First-principles data

[r2SCAN] FeCo3B4 (Cmc21): net magnetic moment μ = 0.13 μB/atom
[BEEF-vdW] KScRu2O6 (No. 44), (100) face, 11.3-Å-thick slab: net magnetic moment μ = 0.36 μB/atom
[optB88-vdW] Fe5Ir (No. 123), (101) face, 10.7-Å-thick slab: net magnetic moment μ = 2.35 μB/atom
[vdW-DF2] Ru5Ni3Ir3Co (Imm2): net magnetic moment μ = 0.13 μB/atom
[GAM] Mn2TiS4 (No. 8): net magnetic moment μ = 0.87 μB/atom
[r2SCAN] VRuCoGa (No. 99), (110) face, 6.3-Å-thick slab (remark: doubtful): net magnetic moment μ = 0.08 μB/atom
[PBEsol] NaCuF3 (Pnma), (100) surface, 5.6 Å film (remark: doubtful: two programs disagree under PBEsol): net magnetic moment μ = 0.16 μB/atom
[PBEsol+U] Sc2CrF8 (C2/m), (110) surface, 5.1 Å film: net magnetic moment μ = 0.36 μB/atom
[PBEsol+SOC] AmCl3 (No. 176): net magnetic moment μ = 1.41 μB/atom
[r2SCAN] Co6Pd3PtNi6 (No. 42): net magnetic moment μ = 1.11 μB/atom
[HSE06] NaRhF6 (No. 225): net magnetic moment μ = 0.25 μB/atom
[HSEsol] VInO3 (R3c): net magnetic moment μ = 0.40 μB/atom
[r2SCAN] MnCr2TaO8 (No. 65), (100) face, 9.5-Å-thick slab (remark: not the ground state): net magnetic moment μ = 0.67 μB/atom
[HSE06] Fe2PVO7, (010)-oriented slab, t_film ≈ 8 Å, surface ∥ parent {11-20}_hex: net magnetic moment μ = 0.73 μB/atom
[r2SCAN] KVH2Cl2 (No. 123): net magnetic moment μ = 0.33 μB/atom
[SCAN+rVV10] Fe13Ge3 (Pm-3m): net magnetic moment μ = 2.07 μB/atom
[MS-B86bl] MnCO3 (No. 13), (001) face, 11.6-Å-thick slab (remark: not the ground state): net magnetic moment μ = 1.00 μB/atom
[HSE06] Hf3Si, (111)-oriented slab, about 7 Å thick, with titanium in place of the outermost hafnium: net magnetic moment μ = 0.91 μB/atom
[HSE06] ScHfNi, (001)-oriented slab, ≈8-Å-thick layer with the outermost Sc substituted by Ti, indices in the ordered crystal's lattice basis: net magnetic moment μ = 0.25 μB/atom
[PBEsol] Sc6IrCo5 (No. 65): net magnetic moment μ = 0.03 μB/atom
[HSE06] MnCo4Pd (P2/m), (110) surface, 8.9 Å film: net magnetic moment μ = 2.01 μB/atom
[BEEF-vdW] CrIn2S4 (No. 74): net magnetic moment μ = 0.47 μB/atom
[r2SCAN+D3(BJ)] ZrVSnSe6 (No. 8), freestanding sheet, 2-layer-thick film: net magnetic moment μ = 0.12 μB/atom
[PBEsol] GdScGe (No. 139): net magnetic moment μ = 2.61 μB/atom [measured: net moment = 2.37 μB/atom (from the magnetisation at 70 kOe)]